Computed values

With DFT (LDA), we obtain for GeSi₅ (No. 44) (in the unit cell of SnSi₅) a calculated bandgap energy of 0.55 eV.
With optB88-vdW, we obtain for NiAs-type SnCu a min. optical phonon freq. at Γ (imag. as negative) of 94.36 cm-1.
Calculations on Y₆C₃Se₂S (No. 12) (+0.5% equibiaxial strain in (001)) with DFT-r2SCAN yield an energy relative to the unstrained structure of 0.707 meV per atom and a mean in-plane normal stress in the tension-positive convention of 1.142 GPa.
When Bi4Te3 (R-3m) is measured, the volume is 34.22 Å³/atom (diffraction). Calculations on pilsenite (Bi₄Te₃) with PET-OMAD-S (machine-learned potential) yield a V/N of 33.6 Å³/atom.
Calculations on BeZn₃S₄ (No. 156) with DFT-r2SCAN yield a V/N of 18.3 Å³/atom.
Calculations on Mg₃Ga (No. 221) with DFT (LDA) yield a V/N of 19.3 Å³/atom.
Calculations on YGaN₂ (No. 160) with DFT-r2SCAN yield a ΔHf of -0.97 eV/atom.
With r2SCAN+D3(BJ), we obtain for AuO2F6 (P-1) (at 1 GPa) (remark: without LO-TO splitting) a maximum zone-center phonon frequency (no LO-TO splitting) of 1818 cm-1.
With DFT-r2SCAN, we obtain for AgScSe₂ (No. 122) a V/N of 27.6 Å³/atom.
With DFT (LDA), we obtain for ZnGe (No. 36) (remark: doubtful) a density of states N(E) averaged over approximately EF ± 0.2 eV of 0.320 states/eV per atom.
Calculations on SrZrN₂ (No. 166) (+2.4% equibiaxial strain in (0001)) with DFT-r2SCAN yield an energy relative to the unstrained structure of 18.64 meV per atom and a mean in-plane normal stress in the tension-positive convention of 8.364 GPa.
With DFT-PBEsol, we obtain for K2Ag2ZrSe4 (C2/m) (remark: without LO-TO splitting) a maximum zone-center phonon frequency (no LO-TO splitting) of 203 cm-1.
Calculations on Y4Se3SCl4 (Fmm2) with MACE-MPA-0+D3(BJ) (machine-learned potential) yield a bulk modulus B0 of 27 GPa.
With DFT-HSE06, we obtain for CaO₃ (No. 41) a calculated bandgap energy of 4.69 eV.
With r2SCAN+rVV10, we obtain for CoVO3 (R-3) a ΔHf of -2.07 eV/atom.
With DFT-PBEsol, we obtain for Ca₄BiSeSI (No. 119) a Voigt–Reuss–Hill shear modulus of 25.75 GPa, a Young's modulus (Voigt–Reuss–Hill average) of 63.77 GPa, a highest Γ-point phonon frequency of the simulation cell of 221.2 cm-1, a polycrystalline Poisson's ratio ν (Hill average) of 0.238, a longitudinal wave velocity of the polycrystalline aggregate of 4.115 km s⁻¹ and a vt (polycrystal) of 2.413 km s⁻¹.
Calculations on BaMgN₁₂ (No. 22) with DFT (LDA) yield a V/N of 13.0 Å³/atom.
Calculations on YScO₂S (No. 99) with TASK (remark: doubtful) yield a directionally averaged hole effective mass (harmonic mean) of 0.989 m_e.
Calculations on HfNbMo₆ (No. 123) with rev-vdW-DF2 yield a calculated bandgap energy of 0.00 eV.
With DFT-PBEsol, we obtain for Ca₆ZrO₈ (No. 225) a ΔHf of -3.15 eV/atom.
With OFR2, we obtain for BaMgAl3 (I-4m2) a V/N of 24.6 Å³/atom.
With r2SCAN+rVV10, we obtain for YMoGe (No. 129) a magnetization M of 0.13 μ_B/atom.
With PBEsol+DMFT, we obtain for Sr₂Co₃Ge (No. 166) a maximum long-time d-shell magnetic moment in the paramagnetic phase of 0.508 Bohr magnetons, a maximum short-time (τ = 0) d-shell moment of 1.431 Bohr magnetons and a quasiparticle mass enhancement of 1.985.
With rev-vdW-DF2, we obtain for Cu₂ZnSiS₂Se₂ (No. 42) (P = 2 GPa) a V/N of 19.2 Å³/atom.
Calculations on Hf₂CAs (No. 160) with rVV10 yield a density of states N(E) averaged over approximately EF ± 0.2 eV of 0.613 states/eV per atom and a ⟨vF⟩ of 3.885 10⁵ m/s.
Calculations on La₄N₃ (No. 139) with DFT-PBEsol yield a V/N of 20.3 Å³/atom.
With r2SCAN+SOC, we obtain for Rb2Ca2AsSb (P4mm) a V/N of 38.1 Å³/atom.
With AM05, we obtain for CaGa₂SiN₄ (No. 121) (P = 12 GPa) a calculated lowest direct bandgap of 2.374 eV.
With DFT (LDA), we obtain for Sn₃S₄Se₂ (No. 12) (remark: without LO-TO splitting) a maximum zone-center phonon frequency (no LO-TO splitting) of 319 cm-1.
With DFT-PBEsol, we obtain for Cu₃SbS₂Te₂ (No. 35) (remark: without LO-TO splitting) a maximum zone-center phonon frequency (no LO-TO splitting) of 293 cm-1.
Calculations on TaMo5 (Cmmm) with DFT-r2SCAN yield a longest Mo bond length in the first coordination shell of 2.762 Å.
Calculations on GaAl₂BSb₄ (No. 6) with DFT-PBEsol yield a Voigt–Reuss–Hill shear modulus of 35.61 GPa, a Young's modulus (Voigt–Reuss–Hill average) of 89.36 GPa, a polycrystalline Poisson's ratio ν (Hill average) of 0.255, a HV (empirical estimate) of 5.377 GPa and a longitudinal wave velocity of the polycrystalline aggregate of 4.657 km s⁻¹.